r2SCAN predicts that EuZn5 (P6/mmm, #191) has an elastic constant C11 of 114 GPa, an elastic constant C12 of 50.0 GPa, an elastic constant C13 of 41.2 GPa, an elastic constant C33 of 162 GPa and an elastic constant C44 of 51.1 GPa.

r2SCAN predicts that C2Cr3Ge2Ti (P3m1, #156) has an ωp of 3.35 eV, an rms band velocity at the Fermi level of 3.22 ×10⁵ m/s, a product of electrical resistivity ρ and carrier mean free path λ of 16.4 ×10⁻¹⁶ Ω m², a smallest principal plasma frequency of 2.46 eV, a max. plasma freq. of 3.72 eV and a resistivity scaling figure of merit ρλ for the best axis of 13.0 ×10⁻¹⁶ Ω m².

r2SCAN gives Ba2BiGaO6 (R-3m, #166) a Ga–O nearest-neighbor distance of 1.99 Å, a Bi–O nearest-neighbor distance of 2.06 Å and a Ba–O nearest-neighbor distance of 2.88 Å.

r²SCAN+U predicts that MnO6Ta2 (P4_2/mnm, #136) has a bulk modulus B0 of 196 GPa.

r2SCAN predicts that AgAuCaMg (F-43m, #216) has a mean Bader basin volume V_Bader of Ca of 12.9 Å3, a mean Bader basin volume V_Bader of Mg of 7.6 Å3, a mean Bader basin volume V_Bader of Ag of 29.0 Å3 and a mean Bader basin volume V_Bader of Au of 34.7 Å3.

r²SCAN+rVV10 predicts that K2ThI6 (P-31m) has a mean Bader charge on potassium atoms of 0.83 e, a mean Bader charge on thorium atoms of 2.26 e and a mean Bader charge on iodine atoms of -0.65 e.

r²SCAN+U gives Fe6O7F5 (C2) a hole effective mass along [010] of 0.91 mₑ, a hole effective mass at 20 degrees from the direction perpendicular to the ab plane of 2.3 mₑ and an effective mass of holes at an angle of 9° to [10−1] of 3.4 mₑ.

r2SCAN gives TaMnPt2 (P4/mmm) an optical reflectivity R at 450 nm of 57 %, an optical reflectivity R at 550 nm of 56 %, an optical reflectivity R at 633 nm of 59 % and an optical reflectivity R at 650 nm of 59 %.

r2SCAN predicts that AlFe3Pd12 (P4/mmm, #123) has a saturation magnetization of 0.68 T and a spin polarization at the Fermi level of -47 %.

r2SCAN gives FePd6 (C2/m) an elastic constant C46 of -1.1 GPa.

r2SCAN gives V2Si (Pnma) an electronic density of states at the Fermi level N(EF) of 0.25 per eV per atom.

r2SCAN predicts that CuSi2V (P4/nmm, #129) has an electronic density of states at the Fermi level N(EF) of 0.18 per eV per atom.

r²SCAN+rVV10 predicts that BiLa4Se2Te (P2/m, #10) has an optical reflectivity R at 450 nm of 29 %, an optical reflectivity R at 550 nm of 27 %, an optical reflectivity R at 633 nm of 22 % and an optical reflectivity R at 650 nm of 21 %.

r2SCAN gives AlCuPt6 (P4/mmm, #123) a platinum 5d occupation number per atom of 9.0, a platinum 5d band centre (filled states only, Fermi level at zero) of -3.56 eV, a copper 3d occupation number per atom of 9.7, a copper 3d band centre (filled states only, Fermi level at zero) of -2.34 eV, an aluminum 3p occupation number per atom of 2.1 and an aluminum 3p band centre (filled states only, Fermi level at zero) of -5.12 eV.

r²SCAN+U gives Ni3(PO4)2 (P21/c) an energy above the hull (EAH) of 42 meV atom⁻¹ and a density of 4.29 g/cm³.

r2SCAN gives AlMo4Ti (C2/m, #12) a bulk modulus B0 of 195 GPa.

r2SCAN gives AuInSrZn2 (I4mm, #107) a wavelength of the reflectance dip of 700 nm and a reflectivity at the dip wavelength of 66 %.

HSE06 predicts that Sr2MgNbO6 (Fm-3m) has a calculated band gap in one spin channel of 5.47 eV.

r²SCAN+SOC gives CrPtRhV (I-4m2, #119) an anisotropy constant K of -1.62 MJ/m³ and a magnetic anisotropy energy (MAE) of -0.28 meV per magnetic atom.

r2SCAN predicts that B2Ir2NpRh (Cmmm, #65) has an atomic volume of 13.4 Å3/atom.

r2SCAN predicts that Au4BiGa (C2/m, #12) has a width of the hyperbolic frequency range of 0.00 eV and a mean ε2 over 800–2500 nm (interband only, no Drude term) of 59.

r2SCAN gives Al3HfTi2 (Cmmm, #65) a density of states at the Fermi level with spin-orbit coupling of 0.62 per eV per atom and a cohesion energy calculated with SO coupling of 4.77 eV atom⁻¹.

r²SCAN+rVV10 predicts that Mn2Na2Se6U (C2/m, #12) has a Mn NQCC (absolute value) of 7.73 MHz and a maximum manganese nuclear quadrupole resonance (NQR) frequency of 2.30 MHz.

r2SCAN gives Ba2NbO12Pt3 (C2, #5) a principal component of the electric field gradient at the barium site of -4.98 ×10²¹ V/m², an EFG asymmetry (Ba) of 0.50, a Ba NQCC (absolute value) of 28.4 MHz, a maximum barium nuclear quadrupole resonance (NQR) frequency of 14.8 MHz, a principal component of the electric field gradient at the niobium site of 3.88 ×10²¹ V/m² and an EFG asymmetry (Nb) of 0.74.

r2SCAN predicts that P5Tm (P2_1/m, #11) has an atomic volume of 19.9 Å3/atom.

r2SCAN predicts that P2Sc3Te (P-3m1, #164) has an E_f of -1.63 eV atom⁻¹.

r2SCAN gives InZn3 (Cmcm, #63) an optical reflectivity R at 450 nm of 87 %, an optical reflectivity R at 550 nm of 86 %, an optical reflectivity R at 633 nm of 83 % and an optical reflectivity R at 650 nm of 82 %.

r²SCAN+U gives BiFeTaO6 (P42nm) an E_f of -2.05 eV atom⁻¹.

r2SCAN predicts that Y4C2TeS (P-6m2) has a CIELAB lightness L* of 64, a CIE 1976 a* coordinate of -4, a CIELAB b* of 3 and a chroma (C*ab) of 5.

r2SCAN predicts that ZrSiO4 (I41/amd) has a first-order pressure coefficient of the electronic gap of 27.8 meV/GPa, a calculated band-gap deformation potential dE_g/d ln V of -6.21 eV, a calculated volume deformation potential of the minimum direct band gap of -7.71 eV and a bulk modulus B of 223 GPa. Measurements on ZrSiO4 (I41/amd) find a bulk modulus of 229.3 GPa (single crystal, 295 K, Voigt-Reuss-Hill average of measured adiabatic elastic constants).

r2SCAN gives AgNi3O (Pm-3m, #221) an ωp of 3.13 eV, an rms band velocity at the Fermi level of 2.95 ×10⁵ m/s and a product of electrical resistivity ρ and carrier mean free path λ of 15.6 ×10⁻¹⁶ Ω m².

r2SCAN predicts that Mg5Pd (Pmma, #51) has a width of the hyperbolic frequency range of 0.00 eV and a mean ε2 over 800–2500 nm (interband only, no Drude term) of 46.